{"compound": "Rb₂TeSe₄", "space_group": "C2/m, No. 12", "method": "GGA-PBEsol", "enthalpy of formation [eV atom⁻¹]": -0.62}
{"compound": "MoWSO₃", "space_group": "Amm2, No. 38", "method": "revTPSS", "remark": "doubtful: it includes the strain energy of another functional's geometry", "enthalpy of formation [eV atom⁻¹]": -1.30}
{"compound": "Hf2Zr2Si4SeS3", "space_group": "I4mm", "method": "GGA-PBEsol", "remark": "doubtful: it includes the strain energy of another functional's geometry", "enthalpy of formation [eV atom⁻¹]": -1.32}
{"compound": "NbSeTe", "space_group": "P6₃mc, No. 186", "method": "rev-vdW-DF2", "enthalpy of formation [eV atom⁻¹]": -0.64}
{"compound": "Ga₄P₃N", "space_group": "P3m1, No. 156", "method": "r²SCAN", "remark": "doubtful: it includes the strain energy of another functional's geometry", "enthalpy of formation [eV atom⁻¹]": -0.35}
{"compound": "MgBaGe", "space_group": "P4/nmm, No. 129", "method": "GGA-PBE", "remark": "doubtful: it includes the strain energy of another functional's geometry", "enthalpy of formation [eV atom⁻¹]": -0.54}
{"compound": "β-gallium selenide", "lab value": "GaSe (phase not stated): formation enthalpy -146.4 kJ/mol (298 K)", "method": "PET-MAD-S 1.6+D3(BJ) (machine-learned potential)", "enthalpy of formation [eV atom⁻¹]": -0.69}
{"compound": "HfSeTe", "space_group": "P3m1, No. 156", "system": "2D sheet, 1L", "method": "PET-OMat-S (machine-learned potential)", "remark": "doubtful: it includes the strain energy of another functional's geometry", "enthalpy of formation [eV atom⁻¹]": -1.08}
{"compound": "MoTiSr₃O₈", "space_group": "R3m, No. 160", "method": "revPBE", "remark": "doubtful: it includes the strain energy of another functional's geometry", "enthalpy of formation [eV atom⁻¹]": -2.65}
{"compound": "Ge3Si2C", "space_group": "P3m1", "method": "PBE+D3", "remark": "doubtful: it includes the strain energy of another functional's geometry", "enthalpy of formation [eV atom⁻¹]": 0.35}
{"compound": "Y₄AsO₄Cl", "space_group": "P2/m, No. 10", "method": "LDA", "remark": "doubtful: it includes the strain energy of another functional's geometry", "enthalpy of formation [eV atom⁻¹]": -3.29}
{"compound": "Rb2SnI6", "space_group": "Fm-3m", "method": "GGA-PBEsol", "enthalpy of formation [eV atom⁻¹]": -1.09}
{"compound": "MoTi", "space_group": "Cmmm, No. 65", "method": "GGA-PBEsol", "remark": "doubtful: it includes the strain energy of another functional's geometry", "enthalpy of formation [eV atom⁻¹]": -0.09}
{"compound": "1T-titanium diselenide", "system": "2D sheet, 1L", "method": "PBE+D3(BJ)", "enthalpy of formation [eV atom⁻¹]": -1.00}
{"compound": "Sb₂STe₂", "space_group": "R3m, No. 160", "system": "2D sheet, 1L", "method": "MACE-MPA-0+D3(BJ) (machine-learned potential)", "enthalpy of formation [eV atom⁻¹]": -0.09}
{"compound": "ZrHfSe₂Te₂", "space_group": "Pm, No. 6", "system": "2D sheet, 1L", "method": "PBE+D3(BJ)", "enthalpy of formation [eV atom⁻¹]": -0.97}
{"compound": "MnVP2", "space_group": "Pmn21", "method": "PET-OMat-S (machine-learned potential)", "enthalpy of formation [eV atom⁻¹]": -0.70}
{"compound": "In3Ga2P3As2", "space_group": "R3m", "method": "PET-OMat-S (machine-learned potential)", "enthalpy of formation [eV atom⁻¹]": -0.26}
{"compound": "TiSiCO6", "space_group": "P2", "method": "MACE-MPA-0 (machine-learned potential)", "enthalpy of formation [eV atom⁻¹]": -2.34}
{"compound": "spinel zinc gallate", "space_group": "Fd3̄m, No. 227", "method": "GGA-PBE", "enthalpy of formation [eV atom⁻¹]": -1.77}
{"compound": "W₃Te₂S₄", "system": "2D sheet", "method": "PET-OMat-S (machine-learned potential)", "enthalpy of formation [eV atom⁻¹]": -0.58}
{"compound": "Si3As3N", "space_group": "P63/m", "method": "PET-MAD-S 1.6 (machine-learned potential)", "enthalpy of formation [eV atom⁻¹]": -0.06}
{"compound": "MgPbHfTiO6", "space_group": "R3m", "method": "MACE-MPA-0 (machine-learned potential)", "enthalpy of formation [eV atom⁻¹]": -2.74}
{"compound": "B2 nickel monoaluminide", "space_group": "Pm3̄m, No. 221", "lab value": "formation enthalpy -120 kJ/mol (thermochemical measurement)", "method": "GGA-PBEsol", "enthalpy of formation [eV atom⁻¹]": -0.68}